Computed values

Formula  Space group  System  experimental value  Functional  Remark  Result
cubic strontium uranium nickel oxide Sr$_{2}$UNiO$_{6}$  Fm$\bar{3}$m  -  -  LDA+U  -  largest spin moment on one atom 1.669 μB
rhombohedral P2 S6 V1  R3  nanosheet, 1 layer thick  -  r²SCAN+rVV10  -  largest spin moment on one atom 1.360 μB
orthorhombic magnesium manganese selenide Mg$_{2}$MnSe$_{3}$  Imm2  (100) facet, thickness t = 4.2 Å  -  LDA  not the ground state  largest spin moment on one atom 4.583 μB
monoclinic Fe2 O7 P2  C2/m  -  -  r²SCAN+rVV10  -  largest spin moment on one atom 3.690 μB
NiWO4  P2/c  -  ordered moment = 2.25 μB (single crystal, for Ni, single-crystal neutron diffraction)  r²SCAN-L  not the ground state  largest spin moment on one atom 1.611 μB
rhombohedral gadolinium thallium selenide GdTlSe$_{2}$  R$\bar{3}$m  (11$\bar{2}$0) facet, thickness t = 8.3 Å  -  PBEsol  -  largest spin moment on one atom 6.935 μB
Ba2LaRuO6  P-1  -  ordered moment = 1.96 μB (powder, for Ru, neutron diffraction)  OFR2  not the ground state  largest spin moment on one atom 1.975 μB
monoclinic Ga1 Mg1 S3 Se1 V1  Cm  -  -  PBEsol  -  largest spin moment on one atom 1.669 μB
monoclinic TbHO$_{2}$  -  (010) facet, thickness t = 7.3 Å  -  PBEsol+SOC  -  largest spin moment on one atom 5.783 μB; largest orbital moment on one atom, in size 1.615 μB
monoclinic As2 Ba1 O8 V1  C2/m  -  -  HSE12s  -  largest spin moment on one atom 0.867 μB
monoclinic Ba1 Mn2 O14 Si4 Sr2  C2  -  -  r2SCAN  -  largest spin moment on one atom 3.433 μB
GdCuO3  Pnma  (100) surface, 9.4 Å film  -  r2SCAN  -  largest spin moment on one atom 6.931 μB
lenaite (AgFeS$_{2}$)  -  -  -  TM  -  largest spin moment on one atom 3.247 μB
GdFeO3-type BiMnO$_{3}$  -  (001) facet, thickness t = 8.1 Å  -  HSE06  -  largest spin moment on one atom 3.494 μB
cubic lanthanum iron fluoride LaFeF$_{6}$  Fm$\bar{3}$m  -  -  r2SCAN  -  largest spin moment on one atom 4.198 μB
orthorhombic niobium vanadium oxide NbVO$_{5}$  Pnma  germanium-for-oxygen substitution (Ge$_\text{O}$) (site 3 of 4), 1 out of 20  -  mBEEF  doubtful: differences from other cells or methods may come from unequal k-meshes, smearings or other settings  largest spin moment on one atom 1.806 μB